We ran PBEsol on CdPb₂S₅Sn₂ (R3̄m, no. 166) (-0.5% biaxial strain in the (0001) plane) and found that its volume is 23.5 Å^3/atom.
We ran PET-MAD-S 1.6 (machine-learned potential) on Co₃Ge₃NiSi (R3, no. 146) and found that its volume is 11.7 Å^3/atom.
We ran PBEsol on Cd₂Te₃Zn (P3m1, no. 156) and found that its volume is 32.1 Å^3/atom.
Experimentally, Cl3Np (P63/m) has a volume of 25.36 Å³/atom (diffraction). When Cl₃Np (P6₃/m, no. 176) is calculated with MACE-MPA-0 (machine-learned potential), the volume is 25.9 Å^3/atom.
When Al₄FeGe₂Y₂ (I4/mmm, no. 139) is calculated with SevenNet-0 (machine-learned potential), the volume is 18.8 Å^3/atom.
We ran PET-OMat-S (machine-learned potential) on AgPdY₂ (Fm3̄m, no. 225) and found that its volume is 22.8 Å^3/atom.
We ran r2SCAN on B₂InN₇Sc₄ (R3̄m, no. 166) (at 4.5 GPa) and found that its volume is 9.8 Å^3/atom.
When C14H12F12I2N2 (P-1) is measured, the volume is 12.08 Å³/atom (90 K, diffraction). We ran r2SCAN+D3(BJ) on C₁₄H₁₂F₁₂I₂N₂ (P1̄, no. 2) and found that its volume is 11.8 Å^3/atom.
When AsGa₂In₂Sb₃ (P4mm, no. 99) is calculated with r2SCAN, the volume is 25.1 Å^3/atom.
When Au₆NiV (P4/mmm, no. 123) is calculated with PET-OMat-S (machine-learned potential), the volume is 16.7 Å^3/atom.
We ran r2SCAN on Cd₂ClP (R3m, no. 160) and found that its volume is 28.0 Å^3/atom.
When SbGa4PAs4 (R3m) is calculated with PBEsol, the volume is 23.9 Å^3/atom.
In experiments on CaNb2O6 (Pbcn), the volume is 12.41 Å³/atom (diffraction). We ran SevenNet-l3i5 (machine-learned potential) on CaNb₂O₆ (P4/mmm, no. 123) and found that its volume is 14.0 Å^3/atom.
We ran HSE06 on GdS₂Tl (R3̄m, no. 166) and found that its volume is 26.9 Å^3/atom.
When Ge₂H₆O₂S (Cmcm, no. 63) (-1.5% uniaxial strain along [010]) is calculated with PET-OMat-S+D3(BJ) (machine-learned potential), the volume is 13.7 Å^3/atom.
We ran r2SCAN on AgHf₃Mn₂ (P4/mmm, no. 123) (at 15 GPa) and found that its volume is 15.5 Å^3/atom.
We ran PBEsol on SrAg2SnS4 (I222) (-0.8% uniaxial strain along [010]) and found that its volume is 23.0 Å^3/atom.
When OSY (P1, no. 1) is calculated with SevenNet-0 (machine-learned potential), the volume is 18.1 Å^3/atom.
In the lab, unstrained MoNi4 (I4/m) shows a volume of 11.66 Å³/atom (diffraction). When MoNi4 (I4/m) (+1% biaxial strain in the (110) plane) is calculated with PBEsol, the volume is 11.3 Å^3/atom.
When Ni₂RhRu₇ (P3m1, no. 156) is calculated with HSE06, the volume is 12.8 Å^3/atom.
When ordered Mg₀.₈₇₅Cd₀.₁₂₅ (P6̄m2, no. 187) is calculated with MACE-MPA-0 (machine-learned potential), the volume is 22.4 Å^3/atom.
We ran r2SCAN on GaNiPtSc (P6₃mc, no. 186) and found that its volume is 15.7 Å^3/atom.
In experiments on BeN2Si (Pna21), the volume is 8.36 Å³/atom (diffraction). We ran r2SCAN on BeN₂Si (P3m1, no. 156) and found that its volume is 8.4 Å^3/atom.
We ran r2SCAN on Al₃N₇Sc₄ (R3m, no. 160) and found that its volume is 10.0 Å^3/atom.